BeSe$_{2}$TeZn$_{2}$ (P3m1, no. 156)
functional: SCAN0
atomic volume: 22.4 Å3/atom

HgPb$_{3}$S$_{7}$Zn$_{3}$ (R3m, no. 160)
functional: r2SCAN
atomic volume: 26.2 Å3/atom

Au$_{2}$GaInPt$_{4}$ (P4/mmm, no. 123)
functional: BEEF-vdW
atomic volume: 17.0 Å3/atom

Cd$_{3}$Mg$_{2}$Se$_{4}$Te (Imm2, no. 44)
functional: HSE06
atomic volume: 29.0 Å3/atom

Mg$_{2}$PbSe$_{2}$Te (Immm, no. 71), +2.25% [001] uniaxial strain
functional: MACE-MPA-0 (machine-learned potential)
atomic volume: 26.4 Å3/atom

tetragonal CHN, under an applied pressure of 1.5 GPa
functional: HSE06+D3
atomic volume: 11.8 Å3/atom

HfNV$_{2}$ (Cmc2$_{1}$, no. 36)
functional: MACE-MPA-0 (machine-learned potential)
atomic volume: 13.3 Å3/atom

Mg4SnSiO8 (P3m1), +1% uniaxial strain along [1-100]
functional: r2SCAN
atomic volume: 11.2 Å3/atom

AsNb$_{6}$Sn$_{2}$ (P$\bar{6}$2m, no. 189)
functional: PET-MAD-S 1.6 (machine-learned potential)
atomic volume: 18.7 Å3/atom

KAcCl4 (Fd-3m)
functional: HSE06
atomic volume: 31.7 Å3/atom

Zn8Ag (I4/mmm)
functional: r2SCAN
atomic volume: 14.6 Å3/atom

FeLaO$_{6}$Ru$_{2}$ (R3, no. 146), +2.4% equibiaxial strain in (0001)
functional: SevenNet-l3i5 (machine-learned potential)
atomic volume: 12.1 Å3/atom

ZnSnCl6 (P3)
functional: PET-MAD-S 1.6+D3(BJ) (machine-learned potential)
atomic volume: 23.4 Å3/atom

CClN (I4mm, no. 107), under an applied pressure of 6 GPa
functional: PET-OMat-S+D3(BJ) (machine-learned potential)
atomic volume: 16.6 Å3/atom
measured: CClN (Pmmn) at ambient pressure: volume = 21.63 Å³/atom (diffraction)

C$_{6}$F$_{8}$O$_{4}$ (P$\bar{1}$, no. 2), under an applied pressure of 6 GPa
functional: PBEsol+D3
atomic volume: 9.3 Å3/atom

AuO$_{2}$Y (P6$_{3}$/mmc, no. 194), +3% [11$\bar{2}$0] uniaxial strain
functional: PBEsol
atomic volume: 16.4 Å3/atom

N$_{6}$OSb$_{4}$ (Pnnm, no. 58)
functional: MACE-MPA-0 (machine-learned potential)
atomic volume: 23.0 Å3/atom

chalcopyrite AlCuS$_{2}$
functional: revM06
atomic volume: 18.8 Å3/atom
measured: volume = 18.57 Å³/atom (diffraction)

In$_{4}$NP$_{2}$Sb (P3m1, no. 156)
functional: mBEEF
atomic volume: 25.1 Å3/atom

TlHCl2 (P21/m)
functional: rev-vdW-DF2
atomic volume: 25.8 Å3/atom

Ni12AlSb3 (P4/mmm)
functional: r2SCAN
atomic volume: 12.2 Å3/atom

Al$_{3}$B$_{2}$Sb$_{5}$ (I$\bar{4}$m2, no. 119), -4.5% equibiaxial strain in (001)
functional: PBEsol
atomic volume: 23.1 Å3/atom

HfTi2Cr2N5 (R3m), +1.6% biaxial strain in the (0001) plane
functional: PET-OMat-S (machine-learned potential)
atomic volume: 9.9 Å3/atom

Pd$_{2}$Si (P6$_{3}$/mmc, no. 194), under an applied pressure of 15 GPa
functional: PBEsol
atomic volume: 13.0 Å3/atom
measured: Pd2Si (P-62m) at ambient pressure: volume = 13.94 Å³/atom (diffraction)

MnPt$_{3}$ (P4/mmm, no. 123)
functional: SevenNet-0 (machine-learned potential)
atomic volume: 14.0 Å3/atom
measured: MnPt3 (Pm-3m): volume = 14.83 Å³/atom (diffraction)

Fe$_{5}$NiPd$_{3}$Pt (P4mm, no. 99), -1% equibiaxial strain in (100)
functional: PBEsol
atomic volume: 12.6 Å3/atom

CuFePd$_{3}$ (Cmcm, no. 63)
functional: EAM (force field)
atomic volume: 13.7 Å3/atom

Ta6NiAs2 (P-62m)
functional: HISS
atomic volume: 16.2 Å3/atom

1T-PdSe2 (P-3m1)
functional: r2SCAN
atomic volume: 20.5 Å3/atom
measured: PdSe2 (Pbca): volume = 21.20 Å³/atom (diffraction)

Au$_{2}$Pb$_{5}$ (R$\bar{3}$m, no. 166), under an applied pressure of 1.5 GPa
functional: PET-OMAD-S (machine-learned potential)
atomic volume: 27.7 Å3/atom

SbSc (Pm$\bar{3}$m, no. 221)
functional: mBEEF
atomic volume: 23.4 Å3/atom
measured: SbSc (Fm-3m): volume = 24.87 Å³/atom (diffraction)

Au$_{3}$Cu$_{2}$ (R$\bar{3}$m, no. 166)
functional: TM
atomic volume: 15.1 Å3/atom